Computed values

When Janus SnSSe (+3.6% strain along the [112̄0] axis, no transverse cell relaxation) is calculated with DFT-HSE06, the calculated electronic band gap is 1.27 eV. When SnSSe (alloy, P-3m1) is measured, the band gap is 1.59 eV (nanostructure, diffuse reflectance).
When rhombohedral Cd1 P1 Se3 (R3̄, #148) ((0001) biaxial strain, ε = -1%) is calculated with r2SCAN+D3(BJ), the volume is 24.4 Å3/atom.
When trigonal As1 Ga1 In1 Sb1 (P3m1, #156) is calculated with DFT-PBE, the bulk modulus K is 46 GPa.
When tetragonal Ca1 O6 Sn2 Sr1 (P4/mmm, #123) is calculated with rigid-ion Morse (force field) (remark: without LO-TO splitting), the highest optical phonon frequency at Γ is 836 1/cm.
When orthorhombic As1 Ga1 P1 Tl1 (Pmm2, #25) (using the InGaPAs cell parameters) is calculated with DFT-PBEsol, the avg. NN distance rNN is 2.439 Å and the average nearest-neighbor distance at the 4-coordinate Tl site is 2.591 Å.
We ran DFT-PBE on tetragonal ZrTiO₄ (zirconium titanate) (I4̄m2, #119) (+3% strain along the [001] axis, no transverse cell relaxation) and found that its avg. NN distance rNN is 2.018 Å, its shortest Ti–neighbor distance in the first coordination shell is 2.005 Å and its distance from Ti to its farthest first-shell neighbor is 2.019 Å.
We ran DFT-PBEsol on trigonal Ge1 Si1 (P3m1, #156) ((0001) biaxial strain, ε = +1%) and found that its strain perpendicular to the (0001) plane is -0.361 %.
When orthorhombic O5 Ti1 W1 (Pmm2, #25) is calculated with DFT-r2SCAN, the calculated electronic band gap is 0.18 eV.
When orthorhombic YAlO₃ (yttrium monoaluminate) (Pnma, #62) is calculated with optB88-vdW, the E − E(R3̄c) is -27.82 meV per atom.
When monoclinic Br4 Pb1 Sn1 (P2/m, #10) is calculated with DFT (LDA), the electron effective mass is 0.37 m_0.
We ran DFT-PBEsol on InAlPSb (P3m1) (remark: without LO-TO splitting) and found that its highest optical phonon frequency at Γ is 402 1/cm.
We ran DFT-PBEsol on tetragonal Ba1 O6 Pb1 Zr2 (P4/mmm, #123) and found that its calculated electronic band gap is 3.16 eV.
We ran DFT-PBE on tetragonal Ce3 Hf1 O8 (P4/mmm, #123) (at 3 gigapascals) (remark: doubtful) and found that its electron effective mass is 7.27 m_0.
When orthorhombic Cd4 Hg1 Te5 (Imm2, #44) (+0.5% axial strain in the [100] direction) is calculated with Stillinger-Weber (force field), the strain energy is 0.134 meV per atom and the uniaxial stress (+ tensile, − compressive) is 0.257 GPa.
When TlCu4Se3 (P4/mmm) (-3% uniaxial strain along [001], other dimensions held) is calculated with DFT (LDA), the mean density of states in a window of roughly ±0.2 eV centred on EF is 0.321 states/eV per atom, the strain energy is 4.522 meV per atom and the uniaxial stress (+ tensile, − compressive) is -2.735 GPa.
When tetragonal Nb1 Si4 W1 (I4₁/amd, #141) is calculated with DFT-r2SCAN, the mean density of states in a window of roughly ±0.4 eV centred on EF is 0.253 states/eV per atom.